DFT results

Calculations on NiHf3Se6 in P63cm with r2SCAN+rVV10 yield a volume per atom of 22 Å³ per atom.
Calculations on InNbO3 in Pm-3m with DFT-r2SCAN yield an E_form of -2.1 eV/atom.
With r2SCAN+rVV10, we obtain for hafnium carbodiimide in Pnnm a total IR intensity per unit volume between 1800 and 2500 cm⁻¹ of 121.82 km/mol per Å³.
Experiment gives MgSiAs2 (I-42d) a band gap of 1.83 eV. Calculations on MgSiAs2 in Pna21 with r2SCANh yield a calculated E_gap of 2.2 eV.
Calculations on Co5Ga8 in P4/mmm with DFT-r2SCAN yield a volume per atom of 14 Å³ per atom.
Measurements on PbS (Fm-3m) find a smallest direct gap of 0.41 eV (rocksalt, 300 K, direct). With DFT-HSE06, we obtain for galena (lead(II) sulfide) in Fm-3m a calculated smallest direct gap of 0.84 eV.
With r2SCAN, of the electrons alone, at long wavelengths, we obtain for MgGaAsTe in Pca21 a refractive index anisotropy (Δn) of 0.119 and a refr. index of 2.770.
Experimentally, ZnSiAs2 (I-42d) has a band gap of 1.7 eV (chalcopyrite, 300 K, direct). With DFT-HSE06, we obtain for chalcopyrite zinc silicon arsenide a calculated E_gap of 1.8 eV.
With DFT-PBEsol, we obtain for CoBe8Ga in R3m a bulk elastic modulus of 134 GPa.
With r2SCAN+rVV10, we obtain for HgAlSi5As3 in P1 a calculated density of 4.48 g/cc, an E_hull (compound itself excluded from the hull) of 91 meV per atom and a cohesive energy (E_coh) of 3.85 eV/atom.
Calculations on ZnBeTe2 in I-42d (carriers: holes) with PBEsol, with HSE06's band energies yield a mobility of holes along the most favourable axis, computed using full matrix elements of 250 cm² V⁻¹ s⁻¹, a μ_h ⊥ c (tetragonal, trigonal or hexagonal) of 250 cm² V⁻¹ s⁻¹, a c-axis hole mobility (tetragonal, trigonal or hexagonal crystal) of 250 cm² V⁻¹ s⁻¹, a hole weighted mobility μ_w (mobility × DOS mass^(3/2)) of 130 cm² V⁻¹ s⁻¹, a momentum scattering time of holes of 60 fs and a magnitude of the Seebeck coefficient at a hole concentration of 10¹⁸ cm⁻³ in that model of 400 μV/K.
Calculations on La6MgIn in Fm-3m (spin-orbit: if heavy) with r2SCAN with the coupling to phonons yield a Sommerfeld constant from r2SCAN with any spin-orbit coupling correction included of 61.07 mJ/(mol K²).